{"formula": "orthorhombic CdAl2S4", "sg": "Pnma", "xc": "HSE06+D3", "calculated band gap [eV]": 3.71, "expt.": "CdAl2S4 (I-4): band gap 3.82 eV (single crystal, 295 K, transmittance and reflectance)"}
{"formula": "hexagonal NaW3Se3", "sg": "P63/m", "xc": "hybrid DFT (HSE06)", "calculated band gap [eV]": 0.00}
{"formula": "tetragonal ZrTaCuGeSi2Se", "sg": "P4/nmm", "xc": "DFT (r2SCAN)", "calculated band gap [eV]": 0.00}
{"formula": "cubic Ac4FeAl3O12", "sg": "Im-3m", "xc": "r2SCAN+U", "calculated band gap [eV]": 2.80}
{"formula": "IrPd20AgGe8Te6", "sg": "Cm", "xc": "DFT (r2SCAN)", "calculated band gap [eV]": 0.00}
{"formula": "triclinic LiLa2LuSi2O8F2", "sg": "P-1", "xc": "hybrid DFT (HSE06)", "calculated band gap [eV]": 7.08}
{"formula": "tetragonal TlGaF4", "sg": "I4/mcm", "xc": "DD-r2SCANH with spin-orbit coupling", "calculated band gap [eV]": 6.99}
{"formula": "Pd2PtAl6", "sg": "P3m1", "xc": "DFT (r2SCAN)", "calculated band gap [eV]": 0.00}
{"formula": "triclinic Al7IrW12O48", "sg": "P1", "xc": "hybrid DFT (HSE06)", "calculated band gap [eV]": 1.68}
{"formula": "cubic Sr6Si2O9Te", "sg": "Fm-3m", "xc": "hybrid DFT (HSE06)", "calculated band gap [eV]": 5.24}
{"formula": "orthorhombic Ba9As2Se6", "sg": "Cmcm", "xc": "hybrid DFT (HSE06)", "calculated band gap [eV]": 1.63}
{"formula": "Sr3NTe", "sg": "Cmcm", "xc": "DFT (r2SCAN)", "calculated band gap [eV]": 0.00}
{"formula": "AsTeS2", "sg": "P1", "xc": "G0W0 with spin-orbit coupling", "calculated band gap [eV]": 1.79}
{"formula": "Li4Bi3SbSe8", "sg": "P3m1", "xc": "DD-r2SCANH with spin-orbit coupling", "calculated band gap [eV]": 1.26}
{"formula": "Ca3Gd9Al13Si7O44N4", "sg": "C2", "xc": "DFT (r2SCAN)", "calculated band gap [eV]": 3.20}
{"formula": "orthorhombic Ca5Tb4Ge10", "sg": "Cmmm", "xc": "DFT (r2SCAN)", "remark": "4f levels left out", "calculated band gap [eV]": 0.00}
{"formula": "CsAcTe2", "sg": "R-3m", "xc": "hybrid DFT (HSE06)", "calculated band gap [eV]": 2.52}
{"formula": "Rb4NaCuO3", "sg": "C2/m", "xc": "r2SCAN+rVV10", "calculated band gap [eV]": 0.95}
{"formula": "Cd15SnGe16N32", "sg": "P1", "case": "start: r²SCAN", "xc": "GW (G0W0 from r2SCAN)", "calculated band gap [eV]": 0.73}
{"formula": "ZnSe2O5", "sg": "Pbcn", "xc": "hybrid DFT (HSE06)", "calculated band gap [eV]": 4.40}
{"formula": "rhombohedral RaCd30SeS30", "sg": "R-3", "xc": "r2SCANh", "calculated band gap [eV]": 1.45}
{"formula": "monoclinic Al16O23", "sg": "C2", "xc": "hybrid DFT (HSE06)", "calculated band gap [eV]": 5.46}
{"formula": "TlLa15In15RhO48", "sg": "P1", "xc": "hybrid DFT (HSE06)", "calculated band gap [eV]": 2.59}
{"formula": "tetragonal In2GaAlAs4", "sg": "I-4", "xc": "hybrid DFT (HSE06)", "calculated band gap [eV]": 1.17}